Task: estimate the GGA-PBE result for a nanosheet of S8VWZr2 (remark: not the ground state; doubtful).
Answer: total magnetic moment per atom 0.13 μB per atom

Task: estimate the GGA-PBEsol result for FeSi-type chromium monosilicide.
Answer: total magnetic moment per atom 0.27 μB per atom

Q: What does GGA-PBEsol give for B2CNi2Pr (100) (I4/mmm) (7.2 Å thick)?
A: The total magnetic moment per atom is 0.36 μB per atom.

Task: estimate the PBE0 result for CoMgO2 (100) (Pmn21) (9.8 Å thick) (remark: not the ground state).
Answer: total magnetic moment per atom 0.75 μB per atom

Task: estimate the r²SCAN+rVV10 result for 1T-CrTe2 (P-3m1).
Answer: total magnetic moment per atom 0.86 μB per atom
Measurements on CrTe2 (P-3m1) find a saturation moment per atom of 0.7 μB (magnetisation).

Q: What does PBE+D3(BJ) give for a nanosheet of CeI2LaTe (R3m) (2-layer slab)?
A: The total magnetic moment per atom is 0.25 μB per atom.

Q: What does GGA-PBEsol give for the (010) surface of TiVO4 (Cmmm) (9.9 Å film)?
A: The total magnetic moment per atom is 0.17 μB per atom.

Q: What does GGA-PBEsol give for Ti3O5 (Cmcm)?
A: The total magnetic moment per atom is 0.20 μB per atom.

Q: What does GGA-PBE give for Al2FeMnSn2 (001) (P-4m2) (17.9 Å thick)?
A: The total magnetic moment per atom is 0.34 μB per atom.

Q: What does GGA-PBE give for Fe2Ni (0001) (P-3m1) (7.4 Å thick)?
A: The total magnetic moment per atom is 2.07 μB per atom.

Q: What does GGA-PBE give for bcc elemental iron (111) (Im-3m) (12.1 Å thick)?
A: The total magnetic moment per atom is 2.28 μB per atom.

Q: What does GGA-PBEsol give for L10 NiPt (110) (9.5 Å thick)?
A: The total magnetic moment per atom is 0.57 μB per atom.

Task: estimate the GGA-PBE result for Ni6GeAl (P4/mmm).
Answer: total magnetic moment per atom 0.11 μB per atom

Task: estimate the GGA-PBE result for Gd4LuSc3O12 (P-1).
Answer: total magnetic moment per atom 1.40 μB per atom

Task: estimate the LDA+U result for ClINi (R3m).
Answer: total magnetic moment per atom 0.67 μB per atom

Q: What does GGA-PBE give for the (111) surface of WCo3 (Pm-3m) (4.1 Å film)?
A: The total magnetic moment per atom is 0.50 μB per atom.

Q: What does GGA-PBE give for the (111) surface of L12 PdNi3 (Pm-3m) (4.2 Å film)?
A: The total magnetic moment per atom is 0.61 μB per atom.

Q: What does GGA-PBEsol give for NbO8Ti2V (Cmm2)?
A: The total magnetic moment per atom is 0.16 μB per atom.

Q: What does r²SCAN give for CMgMn3 (Pm-3m)?
A: The total magnetic moment per atom is 1.98 μB per atom.

Task: estimate the RPBE result for In3O6Ti (R3).
Answer: total magnetic moment per atom 0.05 μB per atom

Q: What does GGA-PBEsol give for Cu2Sb-type manganese aluminum germanide (001) (P4/nmm) (17.5 Å thick)?
A: The total magnetic moment per atom is 0.68 μB per atom.

Task: estimate the GGA-PBEsol result for the (11-20) surface of NiAs-type CrTe (P63/mmc) (4.1 Å film).
Answer: total magnetic moment per atom 2.00 μB per atom

Task: estimate the GGA-PBEsol result for Fe2Mn (P-3m1).
Answer: total magnetic moment per atom 1.62 μB per atom

Task: estimate the RPBE result for CoCu2 (I4/mmm).
Answer: total magnetic moment per atom 0.52 μB per atom